Simulation summary

RPBE predicts that PrAlO3 in R-3c has a bulk modulus of 171 GPa.
DFT-r2SCAN predicts that terbium vanadate in I4_1/amd, No. 141 has a bulk modulus of 142 GPa. Experimentally, it has a bulk modulus of 122 GPa (zircon, powder, 300 K, high-pressure synchrotron XRD).